According to DFT (LDA), CeIrGe3 (I4mm) (remark: doubtful: it includes the strain energy of another functional's geometry) has a formation enthalpy of -0.7 eV per atom. At the vdW-DF2 level, NiCu5 (Cmmm) (at 5 GPa) shows a density of states within about 0.2 eV of the Fermi energy of 0.374 states/eV per atom. According to PBEsol+U, trirutile Cr2TeO6 (ferromagnetic configuration) has a net spin moment of 0.7 μB/atom. According to DFT-PBEsol, KYbBr3 (Pm-3m) (+0.75% biaxial strain in the (111) plane) (remark: doubtful) has a hole effective mass mh* harmonically averaged over directions of 1.295 m_0. At the MACE-MPA-0 (machine-learned potential) level, Ti2Pd4Ni2B (I4/mmm, tetragonal) (remark: without LO-TO splitting) shows a highest optical phonon frequency at Γ of 561 cm^-1. According to PET-MAD-S 1.6 (machine-learned potential), ordered FrBr0.2Cl0.2I0.6 (P1, triclinic) (Cm ordered phase, 42% dissimilar pairs) has an E_rel (reference: Cm ordering, 37% unlike pairs) of -0.872 meV atom⁻¹. According to TM, Cr3P2 (P4/mbm, tetragonal) has a density of states within about 0.2 eV of the Fermi energy of 1.004 states/eV per atom, a spin polarisation near the Fermi level of 32.50 % and a highest spin moment of any atom of 1.406 Bohr magnetons. According to TM, AgH2OCl (Pmma, orthorhombic) (remark: doubtful: it relaxed to a cell whose proportions differ from the given one's by over 8%) has a calculated VBM–CBM gap of 1.6 eV. Experiment gives unstrained Mg3Nb6O11 (P-3m1) a volume of 11.80 Å³/atom (diffraction). At the DFT-r2SCAN level, Mg3Nb6O11 (P-3m1, trigonal) (-0.75% equibiaxial strain in (0001)) shows a cell volume per atom of 12 Å3/atom. At the r2SCAN+rVV10 level, SnCd4SSe4 (R3m) shows a formation enthalpy of -0.6 eV per atom. According to SevenNet-0 (machine-learned potential), ZrPdCuTl (F-43m) has a cell volume per atom of 18 Å3/atom. At the DFT-HSE06 level, CrMn2I6 (C2/m, monoclinic) (+0.5% equibiaxial strain in (001)) shows a net spin moment of 1.6 μB/atom. At the PET-OMAD-S (machine-learned potential) level, NbV2C2 (R-3m, rhombohedral) shows a formation enthalpy of -0.5 eV per atom. At the SevenNet-l3i5 (machine-learned potential) level, Sc9Al3SO2 (P-3m1, trigonal) shows a c44 of 50.91 GPa, a Poisson's ratio (Voigt–Reuss–Hill average) of 0.315, a longitudinal wave velocity of the polycrystalline aggregate of 7.356 km/s, a polycrystalline shear wave velocity of 3.827 km/s and a Debye temperature from elastic constants of 479.8 K. According to PET-OMat-S (machine-learned potential), TiVWCo9 (R3m, rhombohedral) (-2.4% equibiaxial strain in (11-20)) has a cell volume per atom of 11 Å3/atom. At the PET-OMat-S (machine-learned potential) level, Mn3Co5Pt2 (P3m1) shows a bulk modulus K of 193 GPa. According to DFT-PBEsol, W2Ru5Pt (Amm2, orthorhombic) (remark: without LO-TO splitting) has a highest optical phonon frequency at Γ of 250 cm^-1. According to DFT (LDA), ordered Zn0.5Cd0.5S0.25Se0.25Te0.5 (Amm2, orthorhombic) has a calculated lowest direct bandgap of 0.336 eV. According to DFT-r2SCAN, PbZn4S3Se2 (R3m, rhombohedral) has a cell volume per atom of 23 Å3/atom. At the DD-RSH-CAM level, PbTiGe2O7 (C2, monoclinic) shows a calculated VBM–CBM gap of 4.8 eV. At the r2SCAN-L level, Ti6O (P-31c, trigonal) shows a density of states within about 0.4 eV of the Fermi energy of 0.821 states/eV per atom. At the DFT-HSE06 level, SnZr2Se3Te3 (P3m1) (remark: doubtful: it includes the strain energy of another functional's geometry) shows a formation enthalpy of -0.9 eV per atom. At the DFT-HSE06 level, La4SnPTe2 (P2/m, monoclinic) shows a density of states within about 0.2 eV of the Fermi energy of 0.303 states/eV per atom, an isotropic shear modulus μ (Hill approximation) of 34.12 GPa, an E_Hill of 85.66 GPa, a Poisson's ratio (Voigt–Reuss–Hill average) of 0.255, a longitudinal wave velocity of the polycrystalline aggregate of 4.131 km/s and a polycrystalline shear wave velocity of 2.368 km/s. Experiment gives unstrained La2IrIn8 (P4/mmm) a volume of 24.79 Å³/atom (293 K, diffraction). At the DFT-PBEsol level, La2IrIn8 (P4/mmm, tetragonal) (uniaxial strain ∥ [110]: -2%) shows a cell volume per atom of 24 Å3/atom. According to r2SCAN+rVV10, Ni5AuIn9 (P31m) has a density of states within about 0.4 eV of the Fermi energy of 0.281 states/eV per atom. According to DFT-PBEsol, La2Cu6In (P-3m1) has a cell volume per atom of 18 Å3/atom. At the PET-OMat-S (machine-learned potential) level, Ti6In2N (P-3m1, trigonal) shows a cell volume per atom of 16 Å3/atom. At the MACE-MPA-0 (machine-learned potential) level, Ag5BiO5 (C2/m, monoclinic) (remark: without LO-TO splitting) shows a highest optical phonon frequency at Γ of 380 cm^-1. According to MACE-MPA-0 (machine-learned potential), In2SnO (P63/mmc, hexagonal) (remark: without LO-TO splitting) has a highest optical phonon frequency at Γ of 153 cm^-1. According to DFT-r2SCAN, Co4PtCu (P-6, hexagonal) has a net spin moment of 1.3 μB/atom. As measured, BeGeN2 (Pmc21) has a band gap of 4.9 eV (powder, diffuse reflectance). According to MS0, BeGeN2 (I-42d, tetragonal) has a calculated lowest direct bandgap of 3.903 eV. At the PET-OMAD-S (machine-learned potential) level, CuAu-ordered CuInS2 (+1.6% (001) biaxial strain, out-of-plane dimension fixed) shows an elastic strain energy of 5.045 meV atom⁻¹ and a direction-averaged in-plane stress σip (positive for tension) of 2.344 GPa.